* Fe2AlSi (space group P4/mmm): DFT (PBEsol) (remark: without LO-TO splitting) highest Γ-point phonon frequency 386 cm-1
* CsRbLiSb (space group P21/m): r2SCAN meta-GGA ε∞ (isotropic average) 5.552, direction-averaged n(0) 2.356
* In2Te5 (space group I4/m): DFT (PBEsol) (remark: doubtful) ε∞ (isotropic average) 16.13, direction-averaged n(0) 4.016
* NbCoNiAl (space group F-43m, no. 216): mBEEF density of states within about 0.2 eV of the Fermi energy 0.640 states/eV per atom, mean Fermi velocity ⟨vF⟩ 3.091 10⁵ m/s, spin polarization P close to the Fermi level -48.66 %, largest local magnetic moment (spin contribution) 1.469 μB
* Ba3SrNb2O9 (space group P-3m1, no. 164), under biaxial strain of -1.2% in the (0001) plane: DFT (PBEsol) mean atomic volume 15.3 Å³ per atom [experiment: unstrained Ba3SrNb2O9 (P63/mmc): volume = 16.33 Å³/atom (diffraction)]
* ScAl2CNO (space group R-3m, no. 166): SevenNet-l3i5+D3(BJ) (machine-learned potential) mean atomic volume 11.0 Å³ per atom
* tantalum tetraboride (TaB4) (space group P6_3/mmc, no. 194): DFT (PBEsol) ΔEf -0.26 eV atom⁻¹
* RuRhInSn (space group F-43m, no. 216): DFT (PBEsol) mean atomic volume 16.3 Å³ per atom
* TmBi2O4I (space group P4/mmm): r2SCAN meta-GGA net magnetic moment μ 0.25 Bohr magnetons per atom
* NbPd2 (space group Immm, no. 71), under biaxial strain of -1% in the (100) plane: DFT (PBEsol) mean atomic volume 15.1 Å³ per atom
* ZrAuAl (space group P6_3/mmc, no. 194), +1.5% uniaxial deformation along [11-20]: HSE06 hybrid DFT mean atomic volume 18.5 Å³ per atom
* CaBePH (space group P3m1): DFT (PBEsol) conduction-band effective mass 0.67 m_0
* beta-cristobalite silica (space group I-42d, no. 122), sheared by +1.5% between the [110] and [001] axes: HSE06 hybrid DFT mean nearest-neighbour (NN) spacing 1.609 Å, shortest Si–neighbor distance in the first coordination shell 1.609 Å, longest Si–X distance (X = first-shell neighbor) 1.610 Å
* ordered Ge0.2Si0.8 (space group I-4m2, no. 119), at a pressure of 1.5 GPa: evGW@r2SCAN computed band gap 1.11 eV [experiment: Ge0.2Si0.8 (alloy, amorphous): optical gap = 1.62 eV (film, hydrogenated (a-Si1-xGex:H), glow discharge)]
* cubic antiperovskite Sr3NSb: PET-OMAD-S (machine-learned potential) bulk elastic modulus 50 GPa
* In5GaNP4As (space group R3): HSE06 hybrid DFT ΔEf -0.26 eV atom⁻¹
* Al3BN4 (space group P-43m, no. 215), under biaxial strain of +0.5% in the (110) plane: HSE06 hybrid DFT computed smallest direct gap 4.577 eV
* Al7AsSb6 (space group R3m, no. 160): MS1 computed band gap 0.97 eV
* CsGeO6I (space group P312): PBEsol+D3(BJ) wavenumber of the lowest-lying optical phonon at the Brillouin zone centre (negative if imaginary) 58.66 cm-1, ε∞ (isotropic average) 3.189, direction-averaged n(0) 1.786, signed birefringence (nε − nω) -0.206
* Mg3HgS4 (space group P-43m): r2SCAN meta-GGA conduction-band effective mass 0.23 m_0
* titanium monoselenide (TiSe) (space group P-6m2, no. 187): PET-OMAD-S (machine-learned potential) (remark: without LO-TO splitting) highest Γ-point phonon frequency 297 cm-1
* In2GeS (space group I-42d, no. 122): optB88-vdW (remark: without LO-TO splitting) highest Γ-point phonon frequency 227 cm-1
* Ti3WN2 (space group Imma, no. 74): DFT (PBEsol) wavenumber of the lowest-lying optical phonon at the Brillouin zone centre (negative if imaginary) -51.76 cm-1
* NiAuSn (space group I4/mmm, no. 139): PBEsol+DMFT highest long-lived on-site d-electron moment in the paramagnetic (PM) phase 0.116 μB, max. d-shell μ_inst 0.968 μB, quasiparticle mass renormalization 1.368
* In4Sn (space group C2/m, no. 12): PET-OMat-S (machine-learned potential) mean atomic volume 27.7 Å³ per atom
* TiW3 (space group Immm): r2SCAN+rVV10 mean atomic volume 15.7 Å³ per atom
* orthorhombic perovskite strontium zirconate (space group Pnma, no. 62): rigid-ion Morse (force field) mean atomic volume 14.0 Å³ per atom [experiment: volume = 13.79 Å³/atom (diffraction)]
* Mg2SiGeO6 (space group C2/m, no. 12): HSE06 hybrid DFT computed smallest direct gap 5.651 eV
* ZnCd4S2Te3 (space group R3m, no. 160): HSE06 hybrid DFT wavenumber of the lowest-lying optical phonon at the Brillouin zone centre (negative if imaginary) 24.16 cm-1
* CdMg6S7 (space group R3m, no. 160): DFT (PBEsol) ΘD (elastic) 316.9 K
* ordered Mg0.25Hg0.75O (space group Cmmm, no. 65): DFT-LDA mean atomic volume 12.6 Å³ per atom
* LaGa6Al (space group P4/mmm, no. 123): BEEF-vdW (remark: doubtful) density of states within about 0.2 eV of the Fermi energy 0.406 states/eV per atom